{"formula": "AgRh₂Y₅", "sg": "Fmmm", "case": "Cu replacing Ag, 1 in 4", "xc": "HSE06", "substitution energy [eV]": 0.4}
{"formula": "Ni₃Si₄", "sg": "R3̄m", "xc": "r2SCAN", "heat of formation [eV per atom]": -0.4}
{"formula": "A15 InNb₃", "xc": "r²SCAN+rVV10", "DOS within ~0.4 eV of E_F [states/eV per atom]": 1.242}
{"formula": "AgNCO", "sg": "P21/m", "xc": "r2SCAN", "electron effective mass [m0]": 1.62}
{"formula": "Al₆CuNi₂Pt₃", "sg": "P2/m", "case": "Fe replacing Ni, 1 in 4", "xc": "PBEsol", "substitution energy [eV]": 0.5}
{"formula": "La2GeS5", "sg": "Pbam", "case": "(100) surface, 11.6 Å film", "xc": "PBEsol", "E_surf [J m⁻²]": 0.6}
{"formula": "Zr₄TiHf₃O₄", "sg": "P3m1", "xc": "PBEsol+DMFT", "calculated VBM–CBM gap [eV]": 0.0}
{"formula": "Ta3Nb2C2N3", "sg": "P3m1", "xc": "PBEsol", "DOS within ~0.4 eV of E_F [states/eV per atom]": 0.442}
{"formula": "(101̄0)-oriented FeSc₆Se₂ surface", "sg": "P6̄2m", "case": "19.0 Å film", "xc": "PBEsol", "E_vac − E_F [eV]": 3.2}
{"formula": "GdAu2In", "sg": "Fm-3m", "case": "(110) surface, 7.3 Å film", "xc": "PBEsol", "magnetization M [μB per atom]": 1.8}
{"formula": "(1 0 0)-oriented KRbSb₂S₄ surface", "sg": "C2", "case": "7.6 Å film", "xc": "HISS", "calculated VBM–CBM gap [eV]": 2.9}
{"formula": "AgNiMg₂", "sg": "Fm3̄m", "case": "neutral Mg vacancy, 32-atom cell", "xc": "LDA", "DOS within ~0.4 eV of E_F [states/eV per atom]": 0.430}
{"formula": "PtIr₃Zr₂Si₄", "sg": "C222", "case": "Ti replacing Zr, 1 in 6", "xc": "HSE06", "substitution energy [eV]": 1.4}
{"formula": "ZnCoO₂", "sg": "Pc", "case": "neutral antisite Co on the Zn sublattice, 32-atom cell", "xc": "HSE06", "DOS within ~0.4 eV of E_F [states/eV per atom]": 0.000, "total spin moment m_s of the cell [μB]": 3, "maximum atom-resolved spin moment [μB]": 2.449}
{"formula": "Co₂Fe₇", "sg": "P3̄m1", "xc": "PET-OMat-S (machine-learned potential)", "Hill shear modulus [GPa]": 89.25, "modulus of elasticity (Hill average) [GPa]": 228.2, "elastic modulus C11 [GPa]": 305.4, "elastic modulus C12 [GPa]": 113.6, "elastic modulus C13 [GPa]": 97.11, "elastic modulus C33 [GPa]": 319.9}
{"formula": "Cu₂Pt₃La", "sg": "P6/mmm", "case": "neutral Pt interstitial, 36-atom cell", "xc": "r²SCAN+SOC", "DOS within ~0.4 eV of E_F [states/eV per atom]": 0.452}
{"formula": "cadmium metastannate", "sg": "Pnma", "case": "Se replacing O (3-fold site), 8.33% Se", "observed": "undoped CdSnO3 (Pnma): optical gap 3.0 eV (at an unstated temperature)", "xc": "evGW0@r²SCAN", "calculated largest eigenvalue gap in the neighborhood of the Fermi level [eV]": 1.511, "calculated occupied-unoccupied gap [eV]": 1.511}
{"formula": "Hf₂SeTe₃", "sg": "Pm", "case": "atomically thin sheet, 2 layers", "xc": "HISS", "remark": "doubtful", "calculated VBM–CBM gap [eV]": 0.5}
{"formula": "RbK3Na2As2", "sg": "P3m1", "xc": "PET-OMat-S (machine-learned potential)", "remark": "without LO-TO splitting", "highest optical phonon frequency at Γ [1/cm]": 153}
{"formula": "Cd₅Se₄Te", "sg": "I4̄", "case": "neutral Cd vacancy (next to 4 Se), 30-atom cell, from the pure elements", "xc": "LDA", "remark": "doubtful: it includes the strain energy of another functional's geometry", "ΔE_f [eV]": 3.4}
{"formula": "pyrite-type GeN2", "sg": "Pa-3", "case": "Si substituting for N, 1 in 16", "xc": "r2SCAN", "lattice parameter a [angstrom]": 4.808, "average distance from the dopant site to its nearest neighbor [angstrom]": 1.668, "change in average atomic volume [%]": 8.213}
{"formula": "CuBaN", "sg": "P4₂/mmc", "case": "Lu replacing Ba, 1 in 8", "xc": "HSE06", "calculated occupied-unoccupied gap [eV]": 0.000}
{"formula": "MnNb₂Ta₂", "sg": "I4/mmm", "case": "neutral Ta vacancy, 25-atom cell, from the pure elements", "xc": "SCAN", "remark": "doubtful: it includes the strain energy of another functional's geometry", "ΔE_f [eV]": 4.2}
{"formula": "In₄Sc₂Te₅S₃", "sg": "Pm", "xc": "LDA", "remark": "doubtful: it includes the strain energy of another functional's geometry", "formation energy referenced to the R3̄m phases of ScIn₂Te₄ and ScIn₂S₄ [meV/atom]": 22.54}
{"formula": "Zn₂NbTi", "sg": "P4/mmm", "case": "neutral Nb vacancy, 32-atom cell, from the pure elements", "xc": "PBEsol", "ΔE_f [eV]": 2.1}
{"formula": "Sn₃Ge₂Si₇", "sg": "P3m1", "case": "neutral Sn vacancy (site 3 of 3), 48-atom cell", "xc": "HSE06", "calculated occupied-unoccupied gap [eV]": 0.000}
{"formula": "AlGaZn₂Ca", "case": "(100)-oriented film, about 10 Å thick ({100} on the underlying tetragonal axes)", "xc": "PBEsol", "lattice parameter a [angstrom]": 4.074, "b lattice parameter [angstrom]": 11.15, "mean nearest-neighbour (NN) spacing [angstrom]": 2.629, "vertical height h between the lowest and highest atoms [angstrom]": 8.489}
{"formula": "AlAuS₂", "sg": "P4₂/m", "case": "neutral Au vacancy, 32-atom cell, from the pure elements", "xc": "r²SCAN+D3(BJ)-ATM", "ΔE_f [eV]": 1.3}
{"formula": "VGaO3", "sg": "Cmcm", "case": "(010) surface, 12.1 Å film", "xc": "PBEsol", "remark": "not the ground state", "E_vac − E_F [eV]": 3.4}
{"formula": "W₂Nb₂CN₃", "sg": "P3m1", "case": "Bi replacing W (site 1 of 4), 25% Bi", "xc": "r²SCAN+SOC", "DOS within ~0.4 eV of E_F [states/eV per atom]": 0.273}
{"formula": "Ir₄TiSc₃", "sg": "P4/mmm", "case": "neutral Ir vacancy (next to 6 Ir, 4 Sc and 4 Ti), 32-atom cell, from the pure elements", "xc": "LDA", "remark": "doubtful: it includes the strain energy of another functional's geometry", "ΔE_f [eV]": 2.7}
{"formula": "InSbO3", "sg": "R3m", "xc": "MACE-MPA-0 (machine-learned potential)", "lowest Γ-point phonon frequency excluding acoustic modes (imaginary reported as negative) [1/cm]": 112.2}